CuCaF4 (space group I4/mcm) by HSE06 -> calculated VBM–CBM gap 5.62 eV
Pt2RbS3 (space group R-3m) by HSE06 -> calculated VBM–CBM gap 2.17 eV
CrPb15S48 (space group Cm) by HSE06 -> calculated VBM–CBM gap 1.16 eV
SnTi2CaO6 (space group Amm2) by HSE06 -> calculated VBM–CBM gap 2.87 eV
rhombohedral Sn2K2O3 by DD-r2SCANH with spin-orbit coupling -> calculated VBM–CBM gap 2.35 eV
BaPo (space group Fm-3m) by HSE06 -> calculated VBM–CBM gap 2.11 eV
Be5Te3Se2 (space group C2) by r²SCAN -> calculated VBM–CBM gap 2.53 eV
TlBO2 (space group P41) by HSE06 -> calculated VBM–CBM gap 3.79 eV
cubic CdO2 by HSE06 with spin-orbit coupling -> calculated VBM–CBM gap 3.15 eV
Ga4CaBaO8 (space group Imm2) by HSE06 -> calculated VBM–CBM gap 4.89 eV
Ni5Ce2C3 (space group P4/mbm) by r²SCAN -> calculated VBM–CBM gap 0.00 eV
NaAsS2 (space group P21/c) by HSE06 -> calculated VBM–CBM gap 2.07 eV [experimental value: band gap 2.23 eV]